{"formula": "cubic GaLiGe", "sg": "#216", "xc": "vdW-DF-C09", "volume per atom [A^3/atom]": 18.1, "experimental value": "GaLiGe (P63mc): volume = 17.07 Å³/atom (diffraction)"}